Co2TiSn intermetallic [P4/mmm, tetragonal] | r²SCAN | enthalpy of formation: -0.21 eV/atom [experimental value: Co2TiSn (Fm-3m): formation enthalpy = -154 kJ/mol (powder, 298 K, high-temperature direct synthesis calorimetry)]
As1 S6 Sb3 [Pmc21, orthorhombic], Ga substitutional on Sb | the study of a defect (r²SCAN+rVV10, against HSE06's band edges) | defect formation enthalpy at mid-gap EF under the growth conditions most favourable to the defect: 0.74 eV
Ti3IrN (titanium iridium nitride) [Imma, orthorhombic], (010)-oriented surface | PBEsol | surface energy: 2.53 J/m^2
La7InNb24O72 (lanthanum indium niobium oxide) [Cm, monoclinic] | r²SCAN | volume per atom: 13.9 Å3/atom
B1 Co6 Si2(11-21) surface [P-62m, hexagonal] | RPBE (remark: on the CoB side of (11−21), next to Co) | dissociative adsorption barrier of gas-phase H2O (RPBE): 0.60 eV | RPBE activation energy for H2O* dissociation: 0.96 eV | transition-state energy ETS for dissociative adsorption of H2O with the RPBE functional: 0.597 eV | DFT-RPBE energy of side-by-side H2O dissociation products: -0.19 eV
Co15GaB16 (cobalt gallium boride) [Cm, monoclinic] | r²SCAN | shear modulus of elasticity: 142 GPa | elastic modulus: 369 GPa
Ba3Zn5 [P63/mmc] | r²SCAN+rVV10 | crystal density: 5.68 g/cm3 | energy above the lowest-energy combination of other phases: 5 meV per atom | cohesion energy: 2.09 eV/atom | total DOS at the Fermi energy: 0.67 per eV per atom
Ca3Ni4Si4 (calcium nickel silicide) [I-43m, cubic] | r²SCAN | elongation of the Wulff shape: 1 | degree of flatness of the equilibrium particle shape: 1 | area fraction of the dominant facet family in the Wulff shape: 39 % | Wulff-averaged surface energy: 1.34 J/m^2 | energy of formation of a 5 nm nanocrystal: -0.444 eV/atom | sphericity of the equilibrium crystal shape: 0.98
Ga2TeSe2 [I41md] | DD-RSH-CAM | computed DD-RSH-CAM band gap: 2.79 eV
barium metatantalate [Pbam, orthorhombic] | HSE06 | computed band-gap energy: 4.47 eV [experimental value: BaTa2O6 (orthorhombic): band gap = 4.1 eV]
Hf2Zr2N3 [R-3m] | r²SCAN | shear modulus of elasticity: 141 GPa | elastic modulus: 351 GPa
pyrochlore lanthanum hafnate(110) surface [Fd-3m, cubic] | HSE06, as a correction to r²SCAN | HSE06 electron affinity: 0.72 eV | ionization energy (HSE06): 6.67 eV
Na2 O7 Si2 Zn2(100) surface [Ama2, orthorhombic] | band alignment in G0W0 (on r²SCAN's bands) | G0W0 ionization potential: 7.92 eV | EA (G0W0, most stable surface): 1.23 eV
LiZn2GaSe4 (lithium zinc gallium selenide) [I-42m, tetragonal] | r²SCAN | magnetic moment: 0.00 μB/atom
MgAl8 intermetallic [I4/mmm, tetragonal] | r²SCAN+rVV10 | enthalpy of formation: 0.02 eV/atom
PrMgGe (praseodymium magnesium germanide) [P4/nmm, tetragonal], (001)-oriented surface | r²SCAN | surface energy: 0.90 J/m^2